First-principles data

At the DFT-HSE06 level, KHg2AlO4 (space group P2/c) shows a calculated smallest direct band-gap energy Eg,dir of 3.81 eV. At the DFT-r2SCAN level, rhombohedral Hf₃N (space group R3̄m, No. 166) shows a modulus of rigidity (G) of 92 GPa and a Young's modulus of elasticity of 231 GPa. According to DFT-HSE06, hexagonal ordered Sr₀.₈Ca₀.₂O (space group P6₃/mmc, No. 194) has a calculated band gap of 4.70 eV. At the r2SCAN+rVV10 level, CuNb2F14 (space group C2) shows a calculated band gap of 1.18 eV. According to DFT-r2SCAN, tetragonal Be₂SiC₂ (space group P4̄m2, No. 115) has a modulus of rigidity (G) of 223 GPa and a Young's modulus of elasticity of 497 GPa. According to DFT-HSE06, tetragonal LaVO₄ (lanthanum vanadate) (space group I4₁/a, No. 88) has a calculated smallest direct band-gap energy Eg,dir of 4.91 eV, a density of 5.25 g/cc and an energy above the lowest-energy combination of other phases of 41 meV per atom. At the DFT-r2SCAN level, rhombohedral Y₃Si₂ (space group R3̄, No. 148) shows a density of 4.26 g/cc, an energy above the lowest-energy combination of other phases of 57 meV per atom, a cohesive energy of the solid of 5.09 eV atom⁻¹ and an electronic DOS g(EF) of 0.57 per eV per atom. At the DFT-r2SCAN level, tetragonal Na₂CaMn₂V₂SiO₁₂ (space group I4₁/acd, No. 142) shows a bulk modulus B of 113 GPa. At the r2SCAN+U+rVV10 level, cubic SnV₂O₇ (space group Pa3̄, No. 205) shows a total magnetic moment per atom of 0.00 μ_B/atom. At the DFT-r2SCAN level, the monoclinic MgZnGaS₃Cl(001) surface (space group P2₁/m, No. 11) shows a specific surface energy of 0.04 J/m^2. At the DFT-PBEsol level, rhombohedral PbZn₆Pd₇F₄₂ (space group R3̄, No. 148) shows a modulus of rigidity (G) of 23 GPa and a Young's modulus of elasticity of 56 GPa. According to r2SCAN+rVV10, orthorhombic NaLiAl₃SbTe₄ (space group Amm2, No. 38) has a density of 4.11 g/cc and a cohesive energy of the solid of 3.35 eV atom⁻¹. According to DFT-r2SCAN, orthorhombic YTi₅Pt₅AuSnGe₅ (space group Pmm2, No. 25) has a bulk modulus B of 147 GPa. At the DFT-HSE06 level, monoclinic ZnHPTeO₆ (space group P2₁, No. 4) shows a calculated smallest direct band-gap energy Eg,dir of 4.91 eV. At the DFT-r2SCAN level, interstitial B in Ca2IrPd7Al2 (space group Pmmm) shows an Eb of one added B atom of 3.10 eV, a relaxation volume of one B interstitial of 6.6 Å^3 and a net spin moment change of the simulation cell after inserting one boron atom of 2.02 μ_B. At the DFT-HSE06 level, orthorhombic Cu₂ThUN₂Se₂ (space group Pmma, No. 51) shows a calculated band gap of 1.74 eV. At the DFT-r2SCAN level, the tetragonal Y₅Ir₄Ge₁₀(101) surface (space group P4/mbm, No. 127) shows an electron work function of 4.07 eV. According to DFT-r2SCAN, the orthorhombic BeZn₂Si₃As₆(010) surface (space group Pna2₁, No. 33) has an IP of 5.32 eV. According to DFT-r2SCAN, KDySiO4 (space group Pnma) (remark: 4f moments left out) has a total magnetic moment per atom of 0.00 μ_B/atom. According to band alignment (HSE06, as a correction to r2SCAN+rVV10), a (100) slab of triclinic In(SeO₄)(OH) (space group P1̄, No. 2) (against: Si) (remark: about 0.9 eV more on a face of like energy) has a CBO with respect to Si (HSE06) of -1.55 eV and a HSE06 limiting injection barrier from Si of -1.55 eV. At the the study of doping limits (r2SCAN+rVV10, against HSE06's band edges) level, Mg15OsBr6Cl26 (space group R-3m) shows a p-type doping limit above the VBM of -1.35 eV and an n-type Fermi-level pinning position below the conduction band edge of 3.53 eV. According to DFT-r2SCAN, the cubic SrHg₂In(110) surface (space group Fm3̄m, No. 225) has a r2SCAN energy change on adsorption of CO₂ without dissociation of -0.76 eV. At the DFT-r2SCAN level, tetragonal KBaMnUO₆ (space group P4/nmm, No. 129) shows a heat of formation of -2.89 eV atom⁻¹. At the DFT-r2SCAN level, Sc2Pd6Be (space group Fm-3m) shows a total magnetic moment per atom of 0.00 μ_B/atom. According to DFT-r2SCAN, hexagonal W₂Fe₃Si (space group P6₃/mmc, No. 194) has a bulk modulus B of 237 GPa. At the the study of a defect in DD-RSH-CAM (with r2SCAN+rVV10's lattice and size correction) level, interstitial H in monoclinic CaInP₁₂ON₂₁ (space group P2₁/m, No. 11) shows a Hi donor transition level below the CBM, calculated with DD-RSH-CAM of 0.68 eV, a DD-RSH-CAM acceptor ionisation energy of the defect, measured from the valence band edge of 3.63 eV, a DD-RSH-CAM energy separation between the deepest defect level and the nearer of the VBM and CBM of 0.68 eV and a DD-RSH-CAM formation energy of H_i⁺ at the VBM referenced to H₂ gas of -2.06 eV. Measurements on Sb2O5 (C2/c) find a volume of 11.37 Å³/atom (diffraction). At the DFT-HSE06 level, tetragonal Sb₂O₅ (antimony(V) oxide) (space group P4₂/mnm, No. 136) shows a volume of 13.5 Å³ per atom. According to r2SCAN+rVV10, triclinic Te₇O₆F₃₀ (space group P1̄, No. 2) has a bulk modulus B of 19 GPa. According to PBEsol, at 300 K with vibrations, orthorhombic Sc₃BiAs (space group Pnma, No. 62) has a V(300 K) from PBEsol including phonons of 22.61 Å³ per atom. According to DFT-HSE06, monoclinic Nd₈(CN₂)₃N₆ (space group P2₁/m, No. 11) has a heat of formation of -1.08 eV atom⁻¹. According to DFT-r2SCAN, orthorhombic TmPt₄ (space group Imma, No. 74) has a heat of formation of -0.91 eV atom⁻¹. According to r2SCAN+U, rutile hafnia (space group P4₂/mnm, No. 136) has a total magnetic moment per atom of 0.00 μ_B/atom.